Computed values

[PET-OMat-S (machine-learned potential)] SrFeNO2 (space group P4/mmm): lowest optical phonon at the zone centre (negative if imaginary) = 124.0 cm⁻¹
[PET-OMat-S (machine-learned potential)] ordered Ge1.5Si1.5N4 (space group P-6), -1% [0001] uniaxial strain: volume = 11.5 Å³/atom
[rev-vdW-DF2] HfSSe (space group P3m1), -3% isotropic strain within the (0001) plane (remark: without LO-TO splitting): highest zone-center phonon = 312 cm-1
[PBE+D3(BJ)] Re2WTiTe8 (space group Pm), under an applied pressure of 1.5 GPa: volume = 23.5 Å³/atom
[WC] Ga2YB3N6 (space group P3m1) (remark: doubtful: it includes the strain energy of another functional's geometry): formation energy = -0.42 eV/atom
[PBEsol] HoFe2Sn2 (space group I4/mmm): volume = 19.7 Å³/atom
[LDA] ordered PtS0.75Se1.25 (space group P3m1), P3m1-ordered, unlike-pair fraction 25% (remark: doubtful: it includes the strain energy of another functional's geometry): formation energy = -0.43 eV/atom
[LDA] zinc-blende InAs (space group F-43m): volume = 27.3 Å³/atom [experiment: volume 27.79 Å³/atom (diffraction)]
[non-SCC DFTB (tight binding)] w-BN (space group P6_3mc), -3% isotropic strain within the (0001) plane: volume = 6.0 Å³/atom [experiment: unstrained BN (F-43m): volume 5.91 Å³/atom (diffraction)]
[PET-OMAD-S (machine-learned potential)] Ag3Cu3Sn2 (space group Pmm2), +1.5% (001) biaxial strain, out-of-plane dimension fixed: energy relative to the unstrained cell = 4.980 meV/atom, mean in-plane stress, positive in tension = 3.168 GPa
[SevenNet-0 (machine-learned potential)] B2 NiMn: formation energy = -0.07 eV/atom
[PBE] InGa3N4 (space group P3m1), +0.5% biaxial strain in the (0001) plane: strain normal to the (0001) plane = -0.252 %